DFT results

compound & space group & case & functional & remark & result & measured \\
\hline
TeO2 & Ima2 & (010) face, d_slab = 13.1 Å & HSE06 & - & calculated smallest direct gap 3.851 eV & bulk TeO2 (alpha-TeO2 (paratellurite), P41212): smallest direct gap 3.79 eV (powder, diffuse reflectance spectroscopy) \\
Sc8Ir4ZnIn & C2/m & - & PBEsol & - & calculated band gap 0.00 eV & - \\
InNiGe & F-43m & - & PBEsol & without LO-TO splitting & top optical phonon 197 cm-1 & - \\
TiCrCl6 & - & sheet & HSEsol & - & calculated band gap 2.34 eV & - \\
CuInAl4O8 & F-43m & neutral In-on-Al antisite, 56-atom cell & HSE06 & - & calculated widest gap near the Fermi level 1.747 eV; calculated gap between filled and empty levels 1.747 eV & - \\
Ta4AlC3 MAX phase & - & substitutional iron on the tantalum site (FeTa) (3-fold site), doped with 4.17% iron & r2SCAN & - & lattice constant a 3.119 Å; lattice constant c 24.04 Å; mean distance from the doped site to its 3 nearest neighbours 1.973 Å; change in volume per atom -0.859 % & - \\
cubic BN & - & substitutional gallium on the boron site (GaB), 1/27 substitution & r2SCAN+D3(BJ) & - & calculated widest gap near the Fermi level 4.798 eV; calculated gap between filled and empty levels 4.798 eV & undoped BN (cubic, F-43m): band gap 6.0 eV (uncertainty 0.5 eV, X-ray emission spectra) \\
ScHf2Zn9 & C2/m & - & HSE06 & - & density of states within about 0.4 eV of the Fermi level 0.500 states/eV per atom & - \\
V4Mo3Co & P4/mmm & Hf substituting for Mo (8-fold site), 1 in 12 & r2SCAN & - & density of states within about 0.4 eV of the Fermi level 0.838 states/eV per atom; spin polarisation near the Fermi level 18.94 %; net spin moment of the cell 5.118 μB; largest spin moment on one atom 1.449 μB & - \\
La2YCo9 & C2/m & - & r2SCAN & - & density of states within about 0.4 eV of the Fermi level 0.837 states/eV per atom; spin polarisation near the Fermi level -47.35 %; largest spin moment on one atom 1.893 μB & - \\
ordered Sn0.4Ge0.6Te & Cm & (010) face, d_slab = 6.4 Å & HSE06 & - & electron affinity 4.15 eV & - \\
Ru4IrNi2 & P3m1 & - & PBEsol & - & lattice constant a 2.667 Å; lattice constant c 28.95 Å & - \\